First-principles data

With r2SCAN meta-GGA, we obtain for Pb3Sn3S2Se4 (P-3m1) a lattice constant a of 4.262 Å, a lattice constant c of 20.92 Å, a density of 6.851 g/cm³, a mean distance to the nearest neighbour of 3.000 Å and a shortest distance between two atoms of 2.990 Å.
Calculations on Zn incorporated on the Mn sublattice in G-phase MnAl12 (1 in 4) with r2SCAN meta-GGA yield a lattice constant a of 7.450 Å, a mean distance from the doped site to its 12 nearest neighbours of 2.760 Å and a change in volume per atom of 1.432 %.
With r2SCAN meta-GGA, we obtain for Rb3RhF6 (P-1, No. 2) a lattice constant a of 6.184 Å, a lattice constant b of 6.329 Å and a lattice constant c of 6.370 Å.
With r2SCAN meta-GGA, we obtain for Ca2MgPt2 (Immm, No. 71) a lattice constant a of 4.290 Å, a lattice constant b of 5.842 Å, a lattice constant c of 8.768 Å, a density of 7.475 g/cm³, a mean distance to the nearest neighbour of 2.818 Å and a shortest distance between two atoms of 2.656 Å.
With r2SCAN meta-GGA, we obtain for Zn substituting for Ni in MnRh4NiGa2 (P4/mmm) (1 in 4) a lattice constant a of 4.231 Å, a lattice constant c of 5.976 Å, a mean distance from the doped site to its 8 nearest neighbours of 2.593 Å and a change in volume per atom of 0.234 %.
Calculations on Y4P3Se (I4/mmm, No. 139) with r2SCAN meta-GGA yield a lattice constant a of 5.695 Å and a lattice constant c of 11.40 Å.
With DFT (PBEsol), we obtain for Ba incorporated on the Sr sublattice in Sr4BiP2 (I-42d, No. 122) (1 in 16) a lattice constant a of 9.520 Å, a lattice constant c of 9.411 Å, a mean distance from the doped site to its 8 nearest neighbours of 3.398 Å and a change in volume per atom of 0.962 %.
Calculations on Pd incorporated on the Ni sublattice in Fe2IrCo2NiGa2 (P-4m2, No. 115) (1 in 4) with DFT (PBEsol) yield a lattice constant a of 4.099 Å, a lattice constant c of 5.740 Å, a mean distance from the doped site to its 12 nearest neighbours of 2.652 Å and a change in volume per atom of 1.570 %.
With r2SCAN meta-GGA, we obtain for InGa5P6 (P-4m2, No. 115) a lattice constant a of 3.900 Å and a lattice constant c of 16.63 Å.
When NaNpCO5 (Pmn21) is measured, a = 4.856, b = 4.368, c = 10.68 Å (diffraction, on the paper's own axes). With DFT (PBEsol), we obtain for NaNpCO5 (Pmn21, No. 31) a lattice constant a of 4.865 Å, a lattice constant b of 4.333 Å and a lattice constant c of 10.90 Å.
Calculations on W incorporated on the Ta sublattice (next to 2 Ag, 7 Al, 3 Cu and 4 Ta) in Ta2AgCuAl2 (Pm, No. 6) (1 in 12) with r2SCAN meta-GGA yield a lattice constant a of 5.030 Å, a lattice constant b of 8.201 Å, a lattice constant c of 5.092 Å, a mean distance from the doped site to its 16 nearest neighbours of 2.982 Å and a change in volume per atom of -0.550 %.
With r2SCAN meta-GGA, we obtain for YGa4 (Imma) a lattice constant a of 4.440 Å, a lattice constant b of 6.275 Å, a lattice constant c of 13.43 Å, a density of 6.531 g/cm³, a mean distance to the nearest neighbour of 2.749 Å and a shortest distance between two atoms of 2.612 Å.
With r2SCAN+D3(BJ), we obtain for HfZrSe3Te (P-3m1) a lattice constant a of 3.810 Å and a lattice constant c of 25.48 Å.
Calculations on Na substituting for Mg in MgCu2O3 (Pmmn) (1 in 8) with r2SCAN meta-GGA yield a lattice constant a of 4.005 Å, a lattice constant b of 9.364 Å, a lattice constant c of 3.219 Å, a mean distance from the doped site to its 6 nearest neighbours of 2.285 Å and a change in volume per atom of 1.011 %.
Calculations on TiRuSi (Pnma, No. 62) with r2SCAN meta-GGA yield a lattice constant a of 6.121 Å, a lattice constant b of 3.976 Å and a lattice constant c of 7.111 Å.
With r2SCAN meta-GGA, we obtain for Y6Au5Sn (Cmmm, No. 65) a lattice constant a of 5.097 Å, a lattice constant b of 15.33 Å and a lattice constant c of 7.280 Å.